Computed values

Q: What does r2SCAN+SOC give for La5Si4 (space group C2/m) (remark: doubtful: it includes the strain energy of another functional's geometry)?
A: The formation enthalpy is -0.7 eV atom⁻¹.

As measured, NaCdAsO4 (Pnma) has a volume of 13.66 Å³/atom (293 K, diffraction).
Task: estimate the r²SCAN result for NaCdAsO4 (space group I-4).
Answer: volume 17 Å³ per atom

Q: What does rev-vdW-DF2 give for Sb2STe2 (space group P2/m)?
A: The isotropic shear modulus μ (Hill approximation) is 20.34 GPa, the Hill Young's modulus EH is 50.79 GPa and the Poisson's ratio from the Hill-averaged bulk and shear moduli is 0.248.

Task: estimate the r²SCAN result for orthorhombic TiNiSi (space group Pnma) (+2% uniaxial strain along [100]).
Answer: theoretical E_gap 0.0 eV

Task: estimate the GGA-PBEsol result for RhSn (space group Pnma) (under biaxial strain of +1.2% in the (100) plane).
Answer: mean density of states in a window of roughly ±0.2 eV centred on EF 0.446 states/eV per atom, E(ε) − E(0) 2.112 meV per atom and ⟨σ∥⟩ (tension positive) 1.619 GPa

Task: estimate the r2SCAN+D3(BJ) result for nitrogen (N) (space group P63/mmc) (under biaxial strain of -2% in the (0001) plane).
Answer: E(ε) − E(0) 1.875 meV per atom and ⟨σ∥⟩ (tension positive) -0.205 GPa

Q: What does rVV10 give for TcOF4 (space group C2/c) (remark: doubtful: two programs disagree under rVV10)?
A: The formation enthalpy is -2.0 eV atom⁻¹.

Task: estimate the PET-OMat-S (machine-learned potential) result for Ru6PtPd (space group Fm-3m).
Answer: formation enthalpy 0.2 eV atom⁻¹

Q: What does TPSS give for SnPt2S2Se4 (space group P-3m1)?
A: The mean density of states in a window of roughly ±0.2 eV centred on EF is 0.115 states/eV per atom.

Q: What does HSE give for ordered Al0.5Ga0.5 (space group R-3m) (under biaxial strain of -1.5% in the (0001) plane)?
A: The theoretical E_gap is 0.0 eV.

Task: estimate the rev-vdW-DF2 result for ordered Hf0.5Zr0.5CuGa (space group P-6m2) (P-6m2 ordering, 25% unlike pairs) (remark: doubtful: it includes the strain energy of another functional's geometry).
Answer: energy relative to the P-6m2 ordering with 50% unlike pairs -11.92 meV per atom

Q: What does GGA-PBEsol give for Nb4Co3Ni3Cu2 (space group Pm) (under biaxial strain of -0.8% in the (001) plane)?
A: The theoretical E_gap is 0.0 eV.

Q: What does r2SCAN+D3(BJ)-ATM give for C5H4N2Se2 (space group P21/m)?
A: The volume is 12 Å³ per atom.

Task: estimate the r2SCAN+rVV10 result for Hf2VS2Se4 (space group P-3m1) (uniaxially strained by +1.6% along [0001], zero transverse strain).
Answer: mean density of states in a window of roughly ±0.2 eV centred on EF 0.234 states/eV per atom, spin polarization ratio near the Fermi energy 77.86 %, highest spin moment of any atom 1.415 μ_B, E(ε) − E(0) 0.557 meV per atom and σ (uniaxial, tension positive) 0.498 GPa

Task: estimate the GGA-PBEsol result for MgScTi4Ni6 (space group I4/mmm).
Answer: theoretical E_gap 0.0 eV

Q: What does MS-PBEl give for Y3Li4Ge4 (space group Immm)?
A: The mean density of states in a window of roughly ±0.4 eV centred on EF is 0.237 states/eV per atom.